DFT results

With DFT (PBE), we obtain for Ti₇NiSi₈ in Pm (biaxial ε_∥ = -0.75%, (001) plane) a cell volume per atom of 15 Å^3/atom. With DFT (PBE), we obtain for TiTa₅Ru₆ in P2/m (biaxial ε_∥ = -3%, (010) plane) a cell volume per atom of 15 Å^3/atom. With SevenNet-0 (machine-learned potential), we obtain for La₃NbO₇ in Cmmm a cell volume per atom of 16 Å^3/atom. Measurements on La3NbO7 (Cmcm) find a volume of 15.01 Å³/atom (diffraction). Calculations on SrPbZrTiO₆ in I4̄ with SevenNet-l3i5 (machine-learned potential) yield a cell volume per atom of 13 Å^3/atom. Calculations on Ag₃CuI₄ in R3̄m with DFT-LDA yield a cell volume per atom of 25 Å^3/atom. With r2SCAN meta-GGA, we obtain for Ag₅CdGe₂ in Pmm2 a cell volume per atom of 18 Å^3/atom. With bond-order (force field), we obtain for CdZnTe2 in R3m (-1% biaxial strain in the (0001) plane) a cell volume per atom of 30 Å^3/atom. Calculations on Ti₂NbN₃ in Pmmm with r2SCAN meta-GGA yield a cell volume per atom of 10 Å^3/atom. With MACE-MPA-0 (machine-learned potential), we obtain for Bi₄PO₄Cl in C2/m (biaxial ε_∥ = -3%, (001) plane) a cell volume per atom of 20 Å^3/atom. With CHGNet 0.3.0 (machine-learned potential), we obtain for Cu4MgPb in P-6m2 (at 10 GPa) a cell volume per atom of 14 Å^3/atom. With CHGNet 0.3.0 (machine-learned potential), we obtain for PdNi₃Ge₂Si₂ in Pm a cell volume per atom of 14 Å^3/atom. With RPBE, we obtain for IrCo₃ in Cmmm a cell volume per atom of 12 Å^3/atom.